Calculated properties

Task: estimate the PBEsol result for ScGaGeSiO7 [P1] (-1% biaxial strain in the (001) plane).
Answer: static permittivity 11

Task: estimate the LAK result for Ga3B2N5 [#119].
Answer: mean electron mass 0.33 m_e

Q: What does PBEsol give for ZrWN2 [R-3m]?
A: The energy of formation is -1.0 eV/atom.

Task: estimate the HSE06@PBE result for NaLi2F3 [#10] (-1% biaxial strain parallel to (010)).
Answer: calculated smallest direct gap 9.934 eV

Q: What does PBE+D3(BJ) give for CdF2 [#164]?
A: The energy of formation is -2.1 eV/atom.
In the lab, CdF2 (Fm-3m) shows a formation enthalpy of -700 kJ/mol (298 K, thermochemical tables).

Task: estimate the AM05 result for a two-dimensional (2D) nanosheet of MnCrS2Br2.
Answer: density of states within about 0.2 eV of the Fermi level 0.425 states/eV per atom, spin polarisation near the Fermi level 40.91 % and largest spin moment on one atom 3.551 μB

Q: What does r2SCAN give for TiN [#194] (same cell size and shape as ZrN)?
A: The density of states within about 0.2 eV of the Fermi level is 0.485 states/eV per atom.

Q: What does MACE-MPA-0 (machine-learned potential) give for FeMn3Te4 [#12]?
A: The volume is 22 Å³/atom.

Task: estimate the PBE result for NbAs [I41md] (+1.2% biaxial strain in the (001) plane).
Answer: energy relative to the unstrained cell 3.877 meV/atom and mean in-plane stress, positive in tension 3.164 GPa

Task: estimate the MACE-MPA-0 (machine-learned potential) result for Pt3Zn5 [Pmm2] (+1.5% biaxial strain in the (001) plane).
Answer: energy relative to the unstrained cell 3.483 meV/atom and mean in-plane stress, positive in tension 2.479 GPa

Q: What does PBEsol give for ordered Sn0.5Si0.5O2 [#216]?
A: The volume is 22 Å³/atom.

Q: What does PBEsol give for Ta2WMo2 [#107] (ε_biax = +1.5% in the (001) plane, all other strains zero)?
A: The mean distance to the nearest neighbour is 2.758 Å, the shortest distance from W to its first shell of neighbours is 2.731 Å and the longest distance from W to its first shell of neighbours is 3.247 Å.

Task: estimate the PET-MAD-S 1.6 (machine-learned potential) result for ZnSiN2 [P3m1] (+2% biaxial strain in the (11-20) plane) (remark: without LO-TO splitting).
Answer: top optical phonon 994 cm-1

Task: estimate the PBE0@PBE result for In3GaSe3S [#156] (+0.5% biaxial strain parallel to (0001)).
Answer: calculated band gap 1.6 eV

Task: estimate the PBE+D3(BJ) result for SnSSe [#156] ([1-100] axis strained uniaxially by +1.2%).
Answer: mean transverse strain -0.372 %

Q: What does LDA give for Na2CdSi [#216]?
A: The bulk modulus is 43 GPa.

Q: What does PBE give for PbSi3C4 [#8] (remark: doubtful: it includes the strain energy of another functional's geometry)?
A: The energy of formation is 0.3 eV/atom.

Q: What does PBE+D3(BJ) give for ReSTe [#186] (same cell size and shape as WSTe)?
A: The density of states within about 0.2 eV of the Fermi level is 0.808 states/eV per atom.

Task: estimate the vdW-DF-cx result for YNi2B2C [I4/mmm] (+2% biaxial strain in the (001) plane).
Answer: density of states within about 0.2 eV of the Fermi level 0.426 states/eV per atom, energy relative to the unstrained cell 7.370 meV/atom and mean in-plane stress, positive in tension 4.863 GPa

Q: What does PBE give for Au2AgSn [#187]?
A: The energy of formation is 0.1 eV/atom.

Task: estimate the vdW-DF-cx result for Ta3VO10 [#6] (+1.2% biaxial strain parallel to (001)).
Answer: hole mass (harmonic mean over directions) 2.302 m_e

Q: What does LDA give for BN [#187] (remark: doubtful: it includes the strain energy of another functional's geometry)?
A: The energy relative to the R3m structure is 0.04 meV/atom.

Q: What does Stillinger-Weber (force field) give for a two-dimensional (2D) nanosheet of MoS2 (remark: without LO-TO splitting)?
A: The top optical phonon is 506 cm-1.

Q: What does PBE give for Sn2HfGeAs4 [Cm]?
A: The calculated smallest direct gap is 0.694 eV.